Computed values

According to PET-MAD-S 1.6 (machine-learned potential), MgLaNS [R3m] (remark: without LO-TO splitting) has a highest phonon wavenumber at q = 0 (without LO–TO splitting) of 430 cm⁻¹.

At the rev-vdW-DF2 level, hexagonal SrPdSb [P-6m2, no. 187] (uniaxial strain ∥ [1-100]: +2%) (remark: without LO-TO splitting) shows a highest phonon wavenumber at q = 0 (without LO–TO splitting) of 182 cm⁻¹.

At the PET-OMat-S (machine-learned potential) level, cubic LaNiSb [F-43m, no. 216] (remark: without LO-TO splitting) shows a highest phonon wavenumber at q = 0 (without LO–TO splitting) of 154 cm⁻¹.

At the DFT-HSE06 level, tetragonal InGaAl2Sb4 [I-4, no. 82] (remark: without LO-TO splitting) shows a highest phonon wavenumber at q = 0 (without LO–TO splitting) of 324 cm⁻¹.

According to DFT-r2SCAN, rhombohedral Na2SnGeBr6 [R3, no. 146] (remark: doubtful: the cell's symmetry or starting geometry may have kept it from a lower structure; without LO-TO splitting) has a highest phonon wavenumber at q = 0 (without LO–TO splitting) of 163 cm⁻¹.

According to SevenNet-l3i5 (machine-learned potential), Cu3PSe4 [P-43m] (-0.5% biaxial strain in the (001) plane) (remark: without LO-TO splitting) has a highest phonon wavenumber at q = 0 (without LO–TO splitting) of 274 cm⁻¹.

At the DFT-PBEsol level, LiYSTe [P3m1] (remark: without LO-TO splitting) shows a highest phonon wavenumber at q = 0 (without LO–TO splitting) of 384 cm⁻¹.

According to optB88-vdW, Cs2TiBr4Cl2 [I4/mmm] (remark: without LO-TO splitting) has a highest phonon wavenumber at q = 0 (without LO–TO splitting) of 325 cm⁻¹.

At the DFT-PBEsol level, orthorhombic MoBiAs [Cmc21, no. 36] (remark: without LO-TO splitting) shows a highest phonon wavenumber at q = 0 (without LO–TO splitting) of 261 cm⁻¹.

At the DFT-r2SCAN level, tetragonal LiAgAl2S4 [I-4, no. 82] (remark: without LO-TO splitting) shows a highest phonon wavenumber at q = 0 (without LO–TO splitting) of 441 cm⁻¹.

At the DFT-r2SCAN level, trigonal Zr3C2 [P-3m1, no. 164] (+1.5% biaxial strain parallel to (11-20), zero out-of-plane strain) (remark: without LO-TO splitting) shows a highest phonon wavenumber at q = 0 (without LO–TO splitting) of 550 cm⁻¹.

According to DFT-PBEsol, rhombohedral Cd3Zn4Te7 [R3m, no. 160] (remark: without LO-TO splitting) has a highest phonon wavenumber at q = 0 (without LO–TO splitting) of 195 cm⁻¹.

In experiments on Ga2S3 (Cc), the highest zone-centre phonon is 411 cm⁻¹ (powder, infrared spectroscopy). According to DFT-r2SCAN, hexagonal Ga2S3 [P61] (remark: without LO-TO splitting) has a highest phonon wavenumber at q = 0 (without LO–TO splitting) of 406 cm⁻¹.

According to DFT-r2SCAN, monoclinic ScGe2SbTe5 [Cm, no. 8] (remark: without LO-TO splitting) has a highest phonon wavenumber at q = 0 (without LO–TO splitting) of 207 cm⁻¹.

At the DFT-r2SCAN level, trigonal Ti3C2N [P-3m1, no. 164] (remark: without LO-TO splitting) shows a highest phonon wavenumber at q = 0 (without LO–TO splitting) of 702 cm⁻¹.

At the PET-OMAD-S (machine-learned potential) level, tetragonal Sr2Mg2SiGe [P4mm, no. 99] (remark: without LO-TO splitting) shows a highest phonon wavenumber at q = 0 (without LO–TO splitting) of 284 cm⁻¹.

According to DFT-r2SCAN, CoZnSi [P21/m] (remark: without LO-TO splitting) has a highest phonon wavenumber at q = 0 (without LO–TO splitting) of 459 cm⁻¹.

At the r²SCAN+D4 level, Cs2LiTlCl6 [Fm-3m] (remark: without LO-TO splitting) shows a highest phonon wavenumber at q = 0 (without LO–TO splitting) of 268 cm⁻¹.

At the DFT-r2SCAN level, RbBe2BO3F2 [R32] (remark: without LO-TO splitting) shows a highest phonon wavenumber at q = 0 (without LO–TO splitting) of 1305 cm⁻¹.

According to EAM (force field), Au3Ag2 [C2/m] (at 2 GPa) (remark: without LO-TO splitting) has a highest phonon wavenumber at q = 0 (without LO–TO splitting) of 158 cm⁻¹.

At the DFT-r2SCAN level, tetragonal Li3UO4 [I4/mmm, no. 139] (uniaxial strain ∥ [100]: +1%) (remark: doubtful; without LO-TO splitting) shows a highest phonon wavenumber at q = 0 (without LO–TO splitting) of 605 cm⁻¹.

According to BLYP+U, tetragonal HfTiN2O [I4mm, no. 107] (+1.6% biaxial strain parallel to (110), zero out-of-plane strain) (remark: without LO-TO splitting) has a highest phonon wavenumber at q = 0 (without LO–TO splitting) of 713 cm⁻¹.

Experimentally, unstrained MoP (P-6m2) has a highest zone-centre phonon of 409 cm⁻¹ (single crystal, Raman at room temperature). At the PET-OMat-S (machine-learned potential) level, hexagonal molybdenum monophosphide (biaxial ε∥ = +1.5%, (11-20) plane) (remark: without LO-TO splitting) shows a highest phonon wavenumber at q = 0 (without LO–TO splitting) of 388 cm⁻¹.

At the DFT-HSE06 level, hexagonal SrPt2Cd3 [P6/mmm, no. 191] (remark: without LO-TO splitting) shows a highest phonon wavenumber at q = 0 (without LO–TO splitting) of 197 cm⁻¹.